* Pb2ZnO3 (P-3m1): DFT (LDA) mean atomic volume 14.2 Å^3/atom
* antimony(III) oxychloride (SbOCl) (P4/nmm): PET-OMat-S+D3(BJ) (machine-learned potential) mean atomic volume 17.5 Å^3/atom; vs experimental value: SbOCl (P21/c): volume 22.66 Å³/atom (diffraction)
* alpha-bismuth fluoride: DFT-PBEsol mean atomic volume 11.5 Å^3/atom; vs experimental value: volume 12.09 Å³/atom (295 K, diffraction)
* Au2 Ge1 Hg1 S4 (Pmn2₁): DFT-HSE06 mean atomic volume 24.4 Å^3/atom
* Cd2Pb3Sn3S8 (Pmm2), +1.5% uniaxial strain along [100]: SevenNet-l3i5 (machine-learned potential) mean atomic volume 24.9 Å^3/atom
* Ca6 O2 Si1 Sn1 (P4/mmm), under biaxial strain of -1.2% in the (110) plane: PBEsol+D3 mean atomic volume 20.2 Å^3/atom
* As1 S1 U1 (P4/nmm): DFT-PBEsol mean atomic volume 19.1 Å^3/atom; vs experimental value: volume 20.18 Å³/atom (diffraction)
* Ga4 Li4 Se7 Te1 (P3m1): rev-vdW-DF2 mean atomic volume 22.7 Å^3/atom
* scandium oxyiodide (ScOI) (C2/m), under biaxial strain of -2% in the (100) plane: PET-MAD-S 1.6+D3(BJ) (machine-learned potential) mean atomic volume 21.4 Å^3/atom
* Hf8 Ni1 (I4/mmm): MACE-MPA-0 (machine-learned potential) mean atomic volume 21.0 Å^3/atom
* C₁₈H₁₄O₂Se₂ (P1̄): r²SCAN+D3(BJ) mean atomic volume 10.6 Å^3/atom
* K1 La1 O6 Sn2 (P4/mmm), +2.4% axial strain in the [100] direction: vdW-DF-cx mean atomic volume 14.0 Å^3/atom
* Ag2CdGeS3Te (Pc): DFT-PBEsol mean atomic volume 24.0 Å^3/atom
* Ba2 Ga2 Mn1 O6 (R3̄m): SevenNet-l3i5 (machine-learned potential) mean atomic volume 16.5 Å^3/atom
* K2VBr6 (Fm-3m), no spin: DFT-PBEsol mean atomic volume 29.0 Å^3/atom
* Sb1 Sr1 Zr1 (I4/mmm), under biaxial strain of +1.2% in the (001) plane: DFT-r2SCAN mean atomic volume 30.2 Å^3/atom